Computed values

With DFT-PBE, we obtain for CuNi(110) [P4/mmm, #123] (t_film = 3.5 Å) a calculated VBM–CBM gap of 0.00 eV.
With HSE06@PBE, we obtain for the (100) surface of anhydrite (CaSO4) [Cmcm] (10.5 Å film) a calculated VBM–CBM gap of 7.47 eV.
Calculations on Pd3Pt2NiGe3 [Pm, #6] with revTPSS yield a calculated VBM–CBM gap of 0.00 eV.
With PBE+D3(BJ), we obtain for a free-standing 2D crystal of W2Se3S [Cm, #8] (number of layers: 1) a calculated VBM–CBM gap of 1.66 eV.
Experiment gives bulk BiSbSe2Te (phase not stated) a band gap of 0.3 eV (single crystal, approximate, bulk gap of topological insulator). With PBE+D3(BJ), we obtain for a free-standing 2D crystal of BiSbSe2Te [R3m, #160] (3L) a calculated VBM–CBM gap of 0.48 eV.
With BLYP, we obtain for Ni4GeSi(010) [Pmn21, #31] (t_film = 5.0 Å) a calculated VBM–CBM gap of 0.00 eV.
With DFT-PBE, we obtain for CsCNS(100) [Pnma, #62] (t_film = 4.1 Å) a calculated VBM–CBM gap of 4.13 eV.
Calculations on Sn7PbS2Se2Te4 [P1, #1] with HSEsol (remark: doubtful: the gap is so narrow that the bands may be crossed or inverted) yield a calculated VBM–CBM gap of 0.02 eV.
With DFT-HSE06, we obtain for Ba2SrCaTi4O12 [I4/mmm, #139] a calculated VBM–CBM gap of 3.29 eV.
With DFT-PBEsol, we obtain for Cu2HgZn [Pmmm, #47] a calculated VBM–CBM gap of 0.00 eV.
With DFT-PBE, we obtain for Cd4SeS3 [P-43m, #215] a calculated VBM–CBM gap of 0.94 eV.
Calculations on Sc2TaNbO8 [P2, #3] with PBEsol0 yield a calculated VBM–CBM gap of 5.92 eV.
When bulk AlAs (F-43m) is measured, the band gap is 2.23 eV. Calculations on the (110) surface of zinc-blende AlAs [F-43m] (6.0 Å film) with DFT-PBE yield a calculated VBM–CBM gap of 0.34 eV.
Calculations on KLaTi2O6 [I-42m, #121] with AM05 yield a calculated VBM–CBM gap of 1.93 eV.
With DFT-PBE, we obtain for Ba3Ge2(100) [P43212, #96] (t_film = 9.4 Å) a calculated VBM–CBM gap of 0.00 eV.
Calculations on Ni2Al5(100) [C2/m, #12] (t_film = 4.4 Å) with DFT-PBEsol yield a calculated VBM–CBM gap of 0.00 eV.
When bulk NaF (Fm-3m) is measured, the band gap is 12.0 eV (298 K, approximate value). Calculations on rocksalt NaF(001) (t_film = 7.0 Å) with DFT-PBE yield a calculated VBM–CBM gap of 5.58 eV.
With DFT-HSE06, we obtain for Hg2Zn3S4Se(010) [Imm2, #44] (t_film = 4.0 Å) a calculated VBM–CBM gap of 2.44 eV.
With DFT-HSE06, we obtain for Sn3SSeTe(11-20) [P3m1, #156] (t_film = 4.2 Å) a calculated VBM–CBM gap of 1.66 eV.
Calculations on a free-standing 2D crystal of GeBiSbTeSe3 with HSE06@PBE yield a calculated VBM–CBM gap of 1.37 eV.
With DFT-PBE, we obtain for Zr5Be [R32, #155] a calculated VBM–CBM gap of 0.00 eV.
As measured, MgO (Fm-3m) has a band gap of 7.7 eV (direct, optical). Calculations on wurtzite MgO with DFT-HSE06 yield a calculated VBM–CBM gap of 5.15 eV.
Calculations on InBP2(11-20) [R3m, #160] (t_film = 5.4 Å) with DFT-r2SCAN yield a calculated VBM–CBM gap of 0.23 eV.
Measurements on MoTe2 (P63/mmc) find an optical gap of 1.19 eV (film, 1 layer, 2 K, photoluminescence). With DFT-PBE, we obtain for a free-standing 2D crystal of alpha-MoTe2 (3L) a calculated VBM–CBM gap of 0.91 eV.